[GGA-PBEsol] titanium cobalt silicide (TiCoSi) [Pnma], (100)-oriented surface, 9.1-Å-thick slab: work function φ = 4.88 eV
[GGA-PBE] calcium nickel silicide (CaNi₂Si) [P6₃/mmc], (10-10)-oriented surface, 3.4-Å-thick slab: work function φ = 3.81 eV
[GGA-PBE] MgAu2Al [P63/mmc], (10-10) surface, 11.5 Å film: work function φ = 4.16 eV
[GGA-PBE] (110) CsCl-type AlFe surface, 4.0-Å-thick slab: work function φ = 4.39 eV
[r2SCAN meta-GGA] ZrTiN2 [P-6m2], (11-20) surface, 9.1 Å film: work function φ = 3.64 eV
[GGA-PBE] titanium molybdenum carbide (TiMoC) [P3m1], (11-20)-oriented surface, 4.5-Å-thick slab: work function φ = 3.53 eV
[DFT-LDA] (11-20) InBP₂ surface [P3m1], 5.4-Å-thick slab (remark: doubtful): work function φ = 5.20 eV
[GGA-PBEsol] AuGa intermetallic [Pnma], (001)-oriented surface, 6.3-Å-thick slab: work function φ = 4.18 eV
[GGA-PBEsol] Zr₂NiZnAl₂ intermetallic [C2/m], (010)-oriented surface, 5.7-Å-thick slab: work function φ = 4.16 eV
[DFT-LDA] TiP-type ZrAs [P63/mmc], (11-20) surface, 9.5 Å film: work function φ = 4.20 eV
[GGA-PBE] CdF2, neutral Cd vacancy in a sheet, 36-atom cell: work function φ = 8.87 eV
[GGA-PBEsol] (10-10) In₆PSb₅ surface [P-3m1], 3.7-Å-thick slab: work function φ = 4.41 eV
[GGA-PBE] AgAu intermetallic, (101)-cut slab, approximately 10 Å thick, {111} in cubic notation: work function φ = 4.84 eV
[GGA-PBEsol] (001) body-centered cubic Mo surface, 12.6-Å-thick slab: work function φ = 3.93 eV [measured: work function = 4.4 eV (single crystal, (001) face)]
[GGA-PBEsol] Au₃Ag₂ intermetallic [Immm], (001)-oriented surface, 14.3-Å-thick slab: work function φ = 4.31 eV
[r2SCAN meta-GGA] NiCu₂ intermetallic [Immm], (010)-oriented surface, 7.0-Å-thick slab: work function φ = 4.74 eV
[GGA-PBEsol] (010) In₂GaSb₂As surface [Imm2], 13.3-Å-thick slab: work function φ = 4.47 eV
[r2SCAN meta-GGA] lautite (CuAsS), (010)-oriented surface, 7.7-Å-thick slab: work function φ = 5.17 eV
[DFT-LDA] (11-20) AlB2-type ScB₂ surface, 6.3-Å-thick slab: work function φ = 3.76 eV [measured: work function = 5 eV (single crystal, (11-20) face, synchrotron X-ray photoemission)]
[PBE+rVV10L] TaNb, (100) film, about 10 Å thick ({100} on the underlying cubic axes), with Hf for the outermost Nb: work function φ = 3.78 eV
[GGA-PBEsol] (110) cubic ZrN surface, 6.4-Å-thick slab: work function φ = 2.99 eV [measured: ZrN (Fm-3m): work function = 3.9 eV]
[GGA-PBE] SrPdZnSi2 [I-4m2], (100) surface, 4.3 Å film: work function φ = 3.11 eV
[GGA-PBEsol] white tin (Sn), (110)-oriented surface, 4.1-Å-thick slab: work function φ = 4.45 eV [measured: Sn (β (white), I41/amd): work function = 4.42 eV (photoelectric)]
[GGA-PBEsol] (001) Ru₂GeSi surface [P2₁], 9.7-Å-thick slab: work function φ = 4.67 eV
[GGA-PBEsol] Pt₂Ga₃ intermetallic [P-3m1], (0001)-oriented surface, 10.5-Å-thick slab: work function φ = 4.38 eV
[GGA-PBEsol] osmium antimonide (OsSb₂), (100)-cut slab, ~9 Å thick, outermost Sb replaced by P: work function φ = 5.02 eV
[MS2] Pb, (0001) film, about 12 Å thick, with Cd for the outermost Pb: work function φ = 3.87 eV
[DFT-LDA] NaTl-type LiZn [Fd-3m], (111) surface, 14.2 Å film: work function φ = 3.10 eV
[r2SCAN meta-GGA] NiSi2 [Fm-3m], (111) surface, 15.6 Å film: work function φ = 4.67 eV [measured: NiSi2 (Fm-3m): work function = 5.03 eV]
[GGA-PBE] TiTaAgAl3 [Amm2], (010) surface, 4.0 Å film: work function φ = 3.98 eV
[PW91] AuBi₂ intermetallic [Fm-3m], (111)-oriented surface, 8.2-Å-thick slab: work function φ = 4.04 eV
[GGA-PBEsol] zirconium ruthenium nitride (ZrRuN₂) [R-3m], (11-20)-oriented surface, 6.6-Å-thick slab: work function φ = 4.19 eV